First-principles data

HISS predicts that Ti2Mo2GeSi [P4mm] (on the lattice of Ti2V2GeSi) has a calculated band-gap energy of 0.00 eV.
r2SCAN predicts that HfZr4 [Immm] (-1% biaxial strain in the (010) plane) has a lattice parameter a of 3.102 Å, a lattice parameter b of 5.109 Å, a c lattice constant of 14.26 Å, a mass per unit volume of 7.984 g/cm³, an average distance from each atom to its closest neighbor of 2.943 Å and a shortest Zr–neighbor distance in the first coordination shell of 2.867 Å.
HSE06 predicts that NiCuIn4 [P4/mmm] has an average DOS within approximately ±0.2 eV of the Fermi level of 0.292 states/eV per atom.
HSE06 gives defect chalcopyrite manganese selenogallate (-1.2% biaxial strain in the (001) plane) a calculated band-gap energy of 2.43 eV. Experimentally, unstrained MnGa2Se4 (defective chalcopyrite, I-4) has a band gap of 2.67 eV (single crystal, 0 K, temperature-dependent optical absorption).